Computed values

Experimentally, LiReO4 (P-1) has a volume of 14.47 Å³/atom (diffraction). When LiReO<sub>4</sub> (P6<sub>3</sub>mc) is calculated with r2SCANh, the average volume per atom is 24.9 Å3/atom.
When Ga<sub>3</sub>TiO<sub>6</sub> (R-3m) is calculated with r2SCAN+U, the average volume per atom is 11.4 Å3/atom.
We ran r2SCAN+rVV10 on HfTiSe<sub>3</sub> (P-1) and found that its average volume per atom is 22.0 Å3/atom.
We ran r2SCAN on Ba2SnMo2N4 (P-1) and found that its average volume per atom is 21.1 Å3/atom.
When Mn<sub>3</sub>AlAs<sub>3</sub> (P6<sub>3</sub>mc) is calculated with r2SCAN+rVV10, the average volume per atom is 19.9 Å3/atom.
When CaZnSnN<sub>2</sub> (R-3m) is calculated with r2SCAN, the average volume per atom is 14.8 Å3/atom.
We ran r2SCAN+rVV10 on W<sub>3</sub>Se<sub>5</sub>S<sub>5</sub> (P2<sub>1</sub>) and found that its average volume per atom is 22.7 Å3/atom.
We ran HSE06 on Ba<sub>2</sub>Cu<sub>2</sub>Se<sub>3</sub> (Pbam) and found that its average volume per atom is 26.2 Å3/atom.
As measured, LiO2 (Fm-3m) has a volume of 8.59 Å³/atom (diffraction). We ran r2SCAN on LiO2 (Cccm) and found that its average volume per atom is 11.6 Å3/atom.
We ran r2SCAN on BaGa<sub>2</sub>GeTe<sub>5</sub> (P-1) and found that its average volume per atom is 36.0 Å3/atom.
We ran r2SCAN+rVV10 on Sr<sub>2</sub>HgPb (Fm-3m) and found that its average volume per atom is 32.5 Å3/atom.
When MgAl<sub>3</sub>O (P3m1) (non-spin-polarized) is calculated with r2SCAN, the average volume per atom is 13.8 Å3/atom.
We ran r2SCAN+U on Ni2ScNbO6 (P-1) and found that its average volume per atom is 10.9 Å3/atom.
We ran r2SCAN+U on Y2Ni2Te3O12 (C2/m) and found that its average volume per atom is 14.3 Å3/atom.
We ran r2SCAN on SbB<sub>2</sub>O<sub>2</sub>F<sub>5</sub> (P-1) and found that its average volume per atom is 13.5 Å3/atom.
When Ag<sub>2</sub>HfGeO<sub>5</sub> (Pnma) is calculated with r2SCAN, the average volume per atom is 13.2 Å3/atom.